DFT results

1. CsHgAlP2 [C2/m]: HSEsol calculated minimum direct band gap 1.226 eV
2. GeS$_{2}$ (germanium disulfide) [I-42d], -3% uniaxial strain parallel to [001]: RS-DDH calculated minimum direct band gap 4.210 eV
3. Mo2 Re1 Te8 V1 [Imm2], +1% (010) biaxial strain: evGW@r2SCAN calculated minimum direct band gap 1.135 eV
4. Cs2 O6 Pt1 Te1 [P-3m1]: DFT-r2SCAN (remark: doubtful: two programs disagree under PBEsol) calculated minimum direct band gap 3.305 eV
5. Ba3 Hf2 O7 [I4/mmm]: LAK calculated minimum direct band gap 4.386 eV
6. Ga2SSe2 [I41md], at 2 GPa: LMBJ calculated minimum direct band gap 3.158 eV
7. Ca3Se2S [Pm]: mTASK calculated minimum direct band gap 4.880 eV
8. La2 Nb2 O9 Pb1 [I4/mmm]: PBE0 calculated minimum direct band gap 4.088 eV
9. In4Al2P3Sb2As [R3], -2.25% biaxial strain in the (10-10) plane: DFT-HSE06 calculated minimum direct band gap 0.465 eV, strain energy E$_{s}$ 10.68 meV/atom, average in-plane normal stress (+ tensile, − compressive) -2.775 GPa
10. O6 Sn2 Ti1 [P-31m], fixed ZrSn$_{2}$O$_{6}$ cell: evGW0@PBEsol calculated minimum direct band gap 3.898 eV
11. LaTaO4 [Cmc21], +3% uniaxial strain along [100], other dimensions held: vdW-DF3-opt2 calculated minimum direct band gap 3.364 eV
12. Cs2 I5 Sc1 [P4/mmm], +0.75% uniaxial strain parallel to [001]: DSH calculated minimum direct band gap 4.726 eV
13. SnSe2 [R-3m], +3% uniaxial strain along [11-20]: HSE06+D3 calculated minimum direct band gap 1.268 eV, strain energy E$_{s}$ 6.693 meV/atom, uniaxial stress (tension positive) 2.558 GPa; vs experiment: unstrained SnSe2 (P-3m1): smallest direct gap = 1.62 eV (optical measurement)
14. GaAl4BP6 [Cm], +1% uniaxial strain along [010]: DFT (LDA) calculated minimum direct band gap 1.040 eV
15. cubic K2TeBr6 [Fm-3m], -1% uniaxial strain along [001]: evGW@r2SCAN calculated minimum direct band gap 4.102 eV
16. K2Ga2As3 [P21/c], +0.75% uniaxial strain along [100]: DD-PBE0 calculated minimum direct band gap 1.669 eV